DFT results

According to HSE, trigonal SrRhO6I [P312] has a theoretical smallest direct gap of 3.934 eV.

According to HSE06+D3, a two-dimensional crystal of orthorhombic palladium selenide Pd2Se3 [Cmcm] (2 layers) has a theoretical smallest direct gap of 1.258 eV.

According to HSE, LaYCrN4 [P21/m] has a theoretical smallest direct gap of 2.395 eV.

According to HSE, the (11-20) surface of ZnAlPS [R3m] (9.6 Å film) has a theoretical smallest direct gap of 2.777 eV.

At the HSEsol level, the (001) surface plane of orthorhombic cesium ytterbium iodide CsYbI3 [Pnma] (8.3 Å film) (remark: 4f levels left out) shows a theoretical smallest direct gap of 4.717 eV.

According to HISS, rhombohedral Sr2NH [R-3m] has a theoretical smallest direct gap of 3.144 eV.

According to vdW-DF2, the (11-20) surface plane of trigonal cesium rhodium selenide CsRhSe2 [P-3m1] (9.7 Å film) has a theoretical smallest direct gap of 0.210 eV.

At the HISS level, the (11-20) surface of Ca2NCl [P63/mmc] (7.2 Å film) shows a theoretical smallest direct gap of 2.442 eV.

Measurements on BiNbO4 (P-1) find an optical gap of 3.36 eV (at an unstated temperature, by diffuse reflectance, on a polycrystal). At the GGA-PBEsol level, BiNbO4 [C2/c] shows a theoretical smallest direct gap of 2.634 eV.

Experiment gives CdI2 (P63mc) a smallest direct gap of 3.8 eV (at an unstated temperature, by optical reflectivity, on a single crystal). At the mBEEF level, a two-dimensional crystal of trigonal cadmium iodide CdI2 [P-3m1] (2 layers) shows a theoretical smallest direct gap of 3.098 eV.

At the vdW-DF2 level, a two-dimensional crystal of rhombohedral Y2GeCl2 [R-3m] (2 layers) shows a theoretical smallest direct gap of 0.694 eV.

At the HSE06+D3(BJ) level, a sheet of Bi3InSb2Te9 [Cm] (1 layer) shows a theoretical smallest direct gap of 1.140 eV and a hole mass (harmonic mean over directions) of 0.461 m_e.

At the HSE level, the (001) surface plane of monoclinic silver arsenide AgAs2 [P21/c] (11.6 Å film) shows a theoretical smallest direct gap of 0.732 eV.

At the HSEsol level, orthorhombic potassium gold selenide KAuSe [Cmcm] shows a theoretical smallest direct gap of 2.897 eV.

According to HSE, the (11-20) surface of KAsSeO6 [P312] (7.3 Å film) has a theoretical smallest direct gap of 4.219 eV.

According to HSE06@PBE, the (100) surface plane of matlockite-type BaFI [P4/nmm] (13.8 Å film) has a theoretical smallest direct gap of 4.579 eV.